Calculations on the −1.7%-strained surface terminated by HO–Si–Si(O)–SH dimers with r²SCAN ΔSCF with a full core hole yield an O 1s binding energy shift of -0.07 eV and a 2p core-level shift (CLS) of the right-hand silicon atom of 1.05 eV.

With r2SCAN, we obtain for DyRu₂SiC (space group Cmcm) a mass density of 9.03 g/cm^3, an energy relative to competing phases of -77 meV per atom and a N(E_F) of 0.44 per eV per atom.

With r²SCAN+rVV10, we obtain for antiperovskite Sc₃InB (space group Pm3̄m) a mean atomic volume of 20.4 Å3/atom. In experiments on Sc3InB (Pm-3m), the volume is 18.96 Å³/atom (diffraction).

With VASP (PBEsol), we obtain for WS₂ incorporating 10% MoS₂ and 10^20.55 niobium atoms per cm³, grown at 800 °C with anion share 1 under a hydrogen pressure of 10^−2 bar and subsequently heat-treated at 500 °C (remark: hydrogen from H2 or its compound with the anion, whichever gives it the lower chemical potential; in holes, at the solubility limit) a common logarithm of the doping limit per cubic centimetre of 20.67.

Calculations on InGa(BO₃)₂ (space group R3̄) with r²SCAN+rVV10 yield a mass density of 5.33 g/cm^3, an energy relative to competing phases of -3 meV per atom and a cohesive energy of the solid of 5.91 eV per atom.

With our DFT code (LDA), we obtain for ⅓ Cl + ⅓ F + ⅓ H on the Si face of 3C-SiC(111) at +2.5% strain (remark: counted from the hydrogen-terminated face) a surface stress change of 0.0181 N/m.

Calculations on cubic Pb₂MgWO₆ with r²SCAN+rVV10 yield an E_form of -2.14 eV per atom.

Calculations on LaAgPb (space group P6₃mc) with PBEsol yield an E_form of -0.52 eV per atom.

With r2SCAN, we obtain for BaCaPt₂ (space group Pmmn) an E_form of -0.86 eV per atom.

Calculations on Cs₃CaSnCl₇ (space group I4mm) with r²SCAN+rVV10 yield an E_form of -2.21 eV per atom.

Calculations on Ga₂Se₂S (space group Cc) with r²SCAN+rVV10 yield a mean atomic volume of 23.8 Å3/atom.

Calculations on the (11-20) surface of BaGe2H (space group P3m1) with r²SCAN+rVV10 yield a WF of 3.21 eV.

Calculations on LaBiO2Se (space group I4mm) with r²SCAN+D4 yield a calculated band gap E_g of 1.87 eV.

With r2SCAN, we obtain for La3Ni2IrAl3 (space group P-62m) a mean atomic volume of 20.5 Å3/atom.

With r²SCAN+rVV10, we obtain for ZnGa₂Sn₂S₈ (space group P4̄) a calculated lowest direct bandgap of 1.58 eV.

With HSE06, we obtain for Rb₂TiCl₄F₂ (space group C2/m) a calculated lowest direct bandgap of 3.54 eV.

Calculations on NbAu2 (space group P6/mmm) with r2SCAN yield a mass density of 15.66 g/cm^3, an energy relative to competing phases of -29 meV per atom, a cohesive energy of the solid of 4.59 eV per atom and a N(E_F) of 0.27 per eV per atom.

Calculations on ThCr2Si2-type BaPd₂As₂ (space group I4/mmm) with r²SCAN+rVV10 yield a mass density of 7.94 g/cm^3, an energy relative to competing phases of 25 meV per atom, a cohesive energy of the solid of 4.29 eV per atom and a N(E_F) of 0.42 per eV per atom.

Calculations on Ni₃RhAs₃Te₂ (space group R3m) with r2SCAN yield a calculated band gap E_g of 0.00 eV.

With our DFT code (PBE), we obtain for Ti on 3-plane AlP on Si(110) an n-type barrier height φ_Bn of 0.940 eV, a log10 of the midgap density of states of 13.43 per eV and cm² and a work of separation (WoS) of 2.02 J m-2.

Calculations on HfSnO4 (space group Cmmm) with r2SCAN yield a hydrogenic acceptor binding energy of 167.02 meV, an effective acceptor Bohr radius a_A of 2.9 Å, an E_b (hydrogenic donor) of 23.61 meV, an a_B* of a hydrogen-like donor of 18.5 Å and a total (electronic + ionic) dielectric constant ε_0 for screening of a point charge of 16.4.

With PBE, we obtain for CsCl-type PdBe an E_form of -0.58 eV per atom.

With HSE06, we obtain for YTeBr (space group Pmmn) a calculated lowest direct bandgap of 2.08 eV.

With PBE, we obtain for fcc YH₂ an E_form of -0.71 eV per atom. When YH2 (Fm-3m) is measured, the formation enthalpy is -221.8 kJ/mol (cubic, 298 K).

Calculations on Re₄₇Sn (space group P6̄2m) with r2SCAN yield a mean atomic volume of 14.8 Å3/atom.

Calculations on 900 °C-grown Ge_(1−x)Si_x:Ga (x = 10%, Ga concentration 10^18.7 cm⁻³) with VASP (PBEsol) yield a log₁₀ of the valence-band hole concentration in cm⁻³ of 19.00, a log₁₀ solid solubility (cm⁻³) of 20.93 and a chemical-potential supersaturation of -1.04 eV.

Calculations on LiTiBi (space group P4/nmm) with HSE06 yield a calculated band gap E_g of 0.00 eV.

Calculations on Ni₉S₁₀ (space group P3̄m1) with PBE yield a mean atomic volume of 16.7 Å3/atom.

Calculations on Yb2RuH6 (space group Fm-3m) with r²SCAN+rVV10 yield a magnetic moment per atom of 0.00 μB/atom.

Calculations on Tl₂Cd₂O₃ (space group C2/m) with HSE06 yield a calculated lowest direct bandgap of 1.87 eV.

With VASP (LDA), we obtain for Tl knocked out of Si at +1.5% strain a displacement threshold of 12.6 eV, a formation energy E_f of the Frenkel pair of 6.19 eV, a recombination barrier of 0.660 eV and a volume change due to lattice relaxation around the pair of -6.32 Å3.

Calculations on CsBiCo2O6 (space group R-3) with r2SCAN yield a magnetic moment per atom of 0.00 μB/atom.